1. InPbSb [P3m1]: DFT-r2SCAN cell parameter a 4.433 Å, unit-cell parameter c 5.482 Å, D$_{calc}$ 7.900 g/cm³, mean nearest-neighbour (NN) spacing 3.047 Å, mean Pb–neighbor distance (6 nearest neighbors) 3.223 Å
2. HfTa2N [P4/nmm]: DFT-r2SCAN cell parameter a 3.291 Å, unit-cell parameter c 11.16 Å, D$_{calc}$ 15.24 g/cm³, mean nearest-neighbour (NN) spacing 2.310 Å
3. Y$_{3}$Sc$_{2}$In$_{2}$N$_{7}$ [I4/mmm]: DFT-HSE06 cell parameter a 3.350 Å, unit-cell parameter c 32.75 Å, D$_{calc}$ 6.184 g/cm³, mean nearest-neighbour (NN) spacing 2.267 Å
4. LaLuO3 [Pnma], -1% biaxial strain in the (001) plane: DFT-r2SCAN cell parameter a 5.949 Å, b 8.289 Å, unit-cell parameter c 5.867 Å, D$_{calc}$ 8.309 g/cm³, mean nearest-neighbour (NN) spacing 2.233 Å, shortest Lu–X distance (X in the first shell) 2.195 Å
5. Mg$_{2}$Co$_{3}$Ga [R$\bar{3}$m], (0001) biaxial strain, ε = -1%: DFT-r2SCAN cell parameter a 4.848 Å, unit-cell parameter c 12.11 Å, D$_{calc}$ 5.965 g/cm³, mean nearest-neighbour (NN) spacing 2.563 Å, shortest Ga–X distance (X in the first shell) 2.456 Å, longest Ga bond length in the first coordination shell 2.456 Å
6. ordered Ca$_{2}$SiSe$_{3.5}$S$_{0.5}$ [Pm], (100) biaxial strain, ε = -0.8%: DFT-r2SCAN cell parameter a 6.221 Å, b 9.836 Å, unit-cell parameter c 6.187 Å, D$_{calc}$ 3.749 g/cm³, mean nearest-neighbour (NN) spacing 2.412 Å, shortest Se–X distance (X in the first shell) 2.262 Å
7. LaAgOSe [P4/nmm]: DFT-HSE06 cell parameter a 4.129 Å, unit-cell parameter c 9.398 Å, D$_{calc}$ 7.083 g/cm³, mean nearest-neighbour (NN) spacing 2.575 Å; vs lab value: a = 4.125, c = 9.3 Å
8. Al$_{6}$As$_{5}$Sb [P$\bar{4}$m2], pressure: 3 GPa: DFT-r2SCAN cell parameter a 4.025 Å, unit-cell parameter c 17.04 Å, D$_{calc}$ 3.960 g/cm³, mean nearest-neighbour (NN) spacing 2.452 Å, shortest As–X distance (X in the first shell) 2.439 Å, longest As bond length in the first coordination shell 2.442 Å
9. GaAl3As4 [P-3m1]: DFT-PBEsol cell parameter a 3.739 Å, unit-cell parameter c 12.07 Å, D$_{calc}$ 5.117 g/cm³, mean nearest-neighbour (NN) spacing 2.624 Å
10. In$_{4}$Al$_{3}$As$_{2}$Sb$_{5}$ [R3m]: DFT-r2SCAN cell parameter a 4.426 Å, unit-cell parameter c 76.10 Å, D$_{calc}$ 5.012 g/cm³, mean nearest-neighbour (NN) spacing 2.668 Å
11. RbNaS [P4/nmm], ε_[001] = +0.5%, uniaxial: DFT-PBEsol cell parameter a 4.642 Å, unit-cell parameter c 7.579 Å, D$_{calc}$ 2.857 g/cm³, mean nearest-neighbour (NN) spacing 2.982 Å, shortest Rb–X distance (X in the first shell) 3.328 Å, longest Rb bond length in the first coordination shell 3.537 Å; vs lab value: unstrained RbNaS (P4/nmm): a = 4.696, c = 7.559 Å (diffraction)
12. BaLaAgS$_{3}$ [Cmcm], ε_[001] = -3%, uniaxial: DFT-HSE06 cell parameter a 4.268 Å, b 13.93 Å, unit-cell parameter c 10.47 Å, D$_{calc}$ 5.121 g/cm³, mean nearest-neighbour (NN) spacing 2.692 Å, shortest S–X distance (X in the first shell) 2.519 Å
13. Ga$_{2}$BAlN$_{3}$As [Pm]: DFT-r2SCAN cell parameter a 5.248 Å, b 3.234 Å, unit-cell parameter c 5.592 Å, D$_{calc}$ 5.149 g/cm³, mean nearest-neighbour (NN) spacing 1.818 Å, conventional unit cell angle β 91.32 °
14. InGaPAs [Pm]: DFT-r2SCAN cell parameter a 7.104 Å, b 4.076 Å, unit-cell parameter c 7.108 Å, D$_{calc}$ 4.986 g/cm³, mean nearest-neighbour (NN) spacing 2.453 Å, conventional unit cell angle β 110.0 °
15. BaPtSi$_{3}$ [I4mm]: DFT-r2SCAN cell parameter a 4.428 Å, unit-cell parameter c 10.05 Å, D$_{calc}$ 7.019 g/cm³, mean nearest-neighbour (NN) spacing 2.653 Å; vs lab value: a = 4.408, c = 10.017 Å (single crystal, single-crystal X-ray diffraction)
16. Sc2CuAgSn2S6 [Cm], -1% uniaxial strain along [100]: DFT-r2SCAN cell parameter a 13.38 Å, b 3.799 Å, unit-cell parameter c 10.16 Å, D$_{calc}$ 4.443 g/cm³, mean nearest-neighbour (NN) spacing 2.441 Å, shortest Cu–X distance (X in the first shell) 2.279 Å
17. ordered Sr$_{0.5}$Ca$_{0.5}$I$_{2}$ [P2/m], (100) biaxial strain, ε = +1%: HSE06+D3 cell parameter a 7.081 Å, b 4.695 Å, unit-cell parameter c 8.163 Å, D$_{calc}$ 3.888 g/cm³, mean nearest-neighbour (NN) spacing 3.186 Å, shortest I–X distance (X in the first shell) 3.162 Å
18. RuCoAl [Cmcm]: DFT-r2SCAN cell parameter a 4.218 Å, b 8.695 Å, unit-cell parameter c 4.223 Å, D$_{calc}$ 8.020 g/cm³, mean nearest-neighbour (NN) spacing 2.472 Å, shortest Co–X distance (X in the first shell) 2.464 Å
19. Na$_{2}$PtI$_{6}$ [R$\bar{3}$]: r2SCAN+D3(BJ) cell parameter a 7.563 Å, unit-cell parameter c 19.02 Å, D$_{calc}$ 5.300 g/cm³, mean nearest-neighbour (NN) spacing 2.803 Å, shortest Na–X distance (X in the first shell) 3.159 Å, longest Na bond length in the first coordination shell 3.194 Å
20. La$_{2}$MgZnN [P4/mmm]: DFT-PBEsol cell parameter a 5.097 Å, unit-cell parameter c 4.217 Å, D$_{calc}$ 5.783 g/cm³, mean nearest-neighbour (NN) spacing 2.524 Å, shortest Mg–X distance (X in the first shell) 2.109 Å, longest Mg bond length in the first coordination shell 2.109 Å
21. Rb2AuCl [Cmcm], +2.4% uniaxial strain along [010]: DFT-HSE06 cell parameter a 4.761 Å, b 26.95 Å, unit-cell parameter c 4.806 Å, D$_{calc}$ 4.345 g/cm³, mean nearest-neighbour (NN) spacing 3.243 Å, shortest Au–X distance (X in the first shell) 2.997 Å
22. WSi [P2$_{1}$3]: DFT-r2SCAN cell parameter a 4.860 Å, D$_{calc}$ 12.26 g/cm³, mean nearest-neighbour (NN) spacing 2.432 Å
23. SrAl2Te4 [I422]: DFT-r2SCAN cell parameter a 8.400 Å, unit-cell parameter c 6.717 Å, D$_{calc}$ 4.568 g/cm³, mean nearest-neighbour (NN) spacing 2.763 Å, shortest Sr–X distance (X in the first shell) 3.539 Å, longest Sr bond length in the first coordination shell 3.539 Å
24. ordered Hf$_{0.5}$Ti$_{0.5}$SeTe [P2/m], ε_[010] = -1%, uniaxial: rVV10 cell parameter a 6.572 Å, b 3.736 Å, unit-cell parameter c 6.610 Å, D$_{calc}$ 6.550 g/cm³, mean nearest-neighbour (NN) spacing 2.699 Å, shortest Hf–X distance (X in the first shell) 2.687 Å